Q: What does optB88-vdW give for NiAs-type aluminum arsenide [P63/mmc] (-1.2% equibiaxial strain in (0001)) (remark: without LO-TO splitting)?
A: The highest-frequency Γ mode without LO–TO splitting is 346 cm^-1.
Experiment gives unstrained AlAs (zinc blende, F-43m) a highest zone-centre phonon of 363 cm⁻¹ (Raman).